Calculated properties

formula & symmetry & system & lab value & functional & remark & result \\
\hline
tetragonal ScSi$_{2}$TaO$_{8}$ & I-4m2 & - & - & vdW-DF2 & - & direction-averaged hole mass m$_{h}$ (harmonic mean) 2.381 m₀ \\
tetragonal La$_{3}$Cu & P4/mmm & (110) face, 7.7 Å thick film & - & HSE06 hybrid DFT & - & electron work function 2.7 eV \\
monoclinic Sn$_{3}$O$_{4}$ (tritin tetroxide) & P2$_{1}$/c & Ga$_{Sn}$ center (3-fold site), 1 out of 12 & Sn3O4 (P21/c): band gap = 2.61 eV (nanostructure, diffuse reflectance) & HSE06 hybrid DFT & - & calculated maximum bandgap in the neighbourhood of the Fermi energy 1.092 eV; calculated ε(lowest unoccupied) − ε(highest occupied) 1.092 eV; M$_{tot}$ per cell 1 Bohr magnetons \\
trigonal Rb$_{2}$LiCrI$_{6}$ & P-3m1 & (10-10) face, 13.6 Å thick film & - & PET-OMat-S (machine-learned potential) & - & specific surface energy 0.0 J/m2 \\
RhCoZnAl & F-43m & (110) surface, 8.2 Å film & - & r2SCAN meta-GGA & doubtful & spin polarization near the Fermi level -26.82 % \\
tetragonal Y$_{5}$Au$_{4}$Al & P4/mmm & (110) face, 10.1 Å thick film & - & WC & - & calculated energy gap 0.0 eV \\
TaGe2 & P3212 & - & - & r2SCAN meta-GGA & doubtful: the average over energy may be far from the value at the Fermi level itself, and can even change the other way & density of states within about 0.4 eV of the Fermi energy 0.300 states/eV per atom \\
rhombohedral HfPt$_{2}$S$_{6}$ & R-3 & nanosheet, 1L nanosheet & - & DFT-LDA & - & ionisation energy 6.3 eV \\
tetragonal GdAu$_{2}$Si$_{2}$ & I4/mmm & (100) face, 4.2 Å thick film & - & PBEsol+SOC & - & net magnetization 1.4 μ_B/atom \\
orthorhombic CsPSSe$_{2}$ & Immm & (110) face, 17.0 Å thick film & - & r2SCAN meta-GGA & - & calculated energy gap 1.8 eV \\
hexagonal Ru$_{3}$Rh & P-6m2 & Co$_{Rh}$ center (site 2 of 2), 16.7% Co substitution & - & DFT (PBEsol) & - & density of states within about 0.4 eV of the Fermi energy 0.955 states/eV per atom; spin polarization near the Fermi level 0.65 %; largest single-site spin moment (m$_{max}$) 1.065 Bohr magnetons \\
triclinic TiV$_{3}$O$_{8}$ & P1 & - & - & DFT (PBEsol) & doubtful: it relaxed to a cell whose proportions differ from the given one's by over 8% & density of states within about 0.4 eV of the Fermi energy 0.423 states/eV per atom; spin polarization near the Fermi level 84.29 %; largest single-site spin moment (m$_{max}$) 0.848 Bohr magnetons \\
tetragonal Zr$_{2}$InAl & P4/mmm & (110) face, 8.6 Å thick film & - & DFT-LDA & doubtful: it includes the strain energy of another functional's geometry & specific surface energy 1.6 J/m2 \\
In3GaSe2S2 & Pm & - & - & r2SCAN+D3(BJ) & - & cell length a 6.717 Å; unit cell dimension b 3.871 Å; lattice constant c 16.42 Å \\
cubic Ti$_{6}$Ga$_{2}$C & Fm-3m & - & - & DFT (PBEsol) & - & bulk modulus B$_{0}$ 139 GPa \\
triclinic Ga$_{8}$TeSe$_{3}$S$_{4}$ & P1 & P$_{Se}$ center (site 2 of 3), 1 out of 6 & - & HSE06+D3(BJ) & - & calculated maximum bandgap in the neighbourhood of the Fermi energy 1.500 eV; calculated ε(lowest unoccupied) − ε(highest occupied) 0.000 eV \\
tetragonal Ba$_{2}$HoTaO$_{6}$ (barium holmium tantalate) & I4/m & F$_{O}$ center (6-fold site), 16.7% F substitution & - & r2SCAN meta-GGA & doubtful & M$_{tot}$ per cell 3.282 Bohr magnetons; largest single-site spin moment (m$_{max}$) 3.693 Bohr magnetons \\
MgRu2Al3 & P4/mmm & Pb substituting for Mg, 1 in 9 & - & HSE06 hybrid DFT & - & density of states within about 0.4 eV of the Fermi energy 0.174 states/eV per atom \\
tetragonal In$_{2}$B$_{2}$PSb$_{3}$ & P-4m2 & - & - & MS2 & - & density of states within about 0.4 eV of the Fermi energy 0.099 states/eV per atom \\
YBiO2I2 & P4mm & neutral Bi interstitial, 24-atom cell, from the pure elements & - & r2SCAN+D3(BJ) & - & defect formation enthalpy ΔH$_{f}$ 4.8 eV \\
tetragonal Al$_{2}$Se$_{2}$Te & I4$_{1}$md & Bi$_{Se}$ center, 1 out of 16 & - & r2SCAN+D4 & - & M$_{tot}$ per cell 1 Bohr magnetons; largest single-site spin moment (m$_{max}$) 0.203 Bohr magnetons \\
rhombohedral Ta$_{2}$CrRu$_{3}$ & R-3m & - & - & r2SCAN meta-GGA & - & density of states within about 0.4 eV of the Fermi energy 0.995 states/eV per atom \\
RaGa$_{2}$Br$_{6}$ & - & neutral V$_{Ra}$ center in a sheet, 36-atom simulation cell & - & r2SCAN meta-GGA & - & ionisation energy 6.4 eV \\
tetragonal NpPd$_{2}$Ge$_{2}$ & I4/mmm & (100) face, 8.2 Å thick film & - & HISS & - & spin polarization near the Fermi level 18.52 % \\